{"compound": "Pt₂CoAl₃", "space_group": "P4/mmm, #123", "method": "r2SCAN meta-GGA", "atomic volume [A^3/atom]": 13.3}
{"compound": "Sr₂Ni₃Ag₄", "space_group": "Fmmm, #69", "method": "HSE06 hybrid DFT", "atomic volume [A^3/atom]": 18.9}
{"compound": "HfIr₆Sn", "space_group": "Cmmm, #65", "system": "P4/mmm configuration", "method": "PET-MAD-S 1.6 (machine-learned potential)", "atomic volume [A^3/atom]": 15.4}
{"compound": "molybdenum(IV) telluride", "space_group": "P6̄m2, #187", "system": "pressure: 2 GPa", "method": "rev-vdW-DF2", "atomic volume [A^3/atom]": 25.0, "lab value": "MoTe2 (P63/mmc) at ambient pressure: volume 24.96 Å³/atom (diffraction)"}
{"compound": "magnesium pyrovanadate", "space_group": "C2/m, #12", "method": "r2SCAN meta-GGA", "atomic volume [A^3/atom]": 12.0, "lab value": "Mg2V2O7 (P-1): volume 12.13 Å³/atom (diffraction)"}
{"compound": "Ta2Mo2S7Te", "space_group": "P3m1", "system": "-0.5% uniaxial strain along [1-100]", "method": "rev-vdW-DF2", "atomic volume [A^3/atom]": 19.5}
{"compound": "PtMn", "space_group": "P4/mmm", "method": "DFT (PBEsol)", "atomic volume [A^3/atom]": 13.9, "lab value": "volume 14.66 Å³/atom (diffraction)"}
{"compound": "ZrSc₅Ru₈In₂", "space_group": "P2/m, #10", "method": "r2SCAN meta-GGA", "atomic volume [A^3/atom]": 16.4}
{"compound": "Pb₃Hg₂Zn₃S₈", "space_group": "P3m1, #156", "method": "DFT (PBEsol)", "atomic volume [A^3/atom]": 25.5}
{"compound": "Cd₃MgS₂Te₂", "space_group": "Pmm2, #25", "system": "(100) in-plane biaxial strain of -1.6%", "method": "BLYP+D3", "atomic volume [A^3/atom]": 28.8}
{"compound": "Ti5Te4", "space_group": "I4/m", "method": "PET-OMAD-S (machine-learned potential)", "atomic volume [A^3/atom]": 20.7, "lab value": "volume 21.65 Å³/atom (diffraction)"}
{"compound": "Fe₅Zn", "space_group": "Cmmm, #65", "method": "MACE-MPA-0 (machine-learned potential)", "atomic volume [A^3/atom]": 12.1}
{"compound": "C₆F₄Br₂", "space_group": "P2₁/c, #14", "method": "PET-MAD-S 1.6+D3(BJ) (machine-learned potential)", "atomic volume [A^3/atom]": 16.0}
{"compound": "Ba6ZrO8", "space_group": "Fm-3m", "method": "PET-MAD-S 1.6+D3(BJ) (machine-learned potential)", "atomic volume [A^3/atom]": 20.6}
{"compound": "CsCrSe₂", "space_group": "R3̄m, #166", "method": "WC", "atomic volume [A^3/atom]": 25.3}
{"compound": "sodium monoxide", "space_group": "Fd3̄m, #227", "method": "WC", "atomic volume [A^3/atom]": 40.6, "lab value": "Na2O (Fm-3m): volume 14.25 Å³/atom (diffraction)"}
{"compound": "Sc₂PSbO₈", "space_group": "Cmmm, #65", "method": "r2SCAN+rVV10", "atomic volume [A^3/atom]": 10.6}
{"compound": "tantalum digermanide", "space_group": "Pnma, #62", "method": "MACE-MPA-0 (machine-learned potential)", "atomic volume [A^3/atom]": 16.9, "lab value": "TaGe2 (P6222): volume 15.79 Å³/atom (diffraction)"}
{"compound": "In₆N₂P₃Sb", "space_group": "Pm, #6", "method": "r2SCAN meta-GGA", "atomic volume [A^3/atom]": 23.1}
{"compound": "SrMn₃O₄", "space_group": "Cmmm, #65", "method": "r2SCAN+rVV10", "atomic volume [A^3/atom]": 13.4}
{"compound": "Hf₄NiGaN₂", "space_group": "P6̄m2, #187", "method": "mBEEF", "atomic volume [A^3/atom]": 14.5}
{"compound": "BaPbAl₄S₈", "space_group": "P422, #89", "method": "DFT (PBEsol)", "atomic volume [A^3/atom]": 23.6}
{"compound": "TiMoCo5Pt", "space_group": "Pmm2", "method": "HSEsol", "atomic volume [A^3/atom]": 11.4}
{"compound": "Ag₂Cu₃", "space_group": "I4/mmm, #139", "method": "EAM (force field)", "atomic volume [A^3/atom]": 14.4}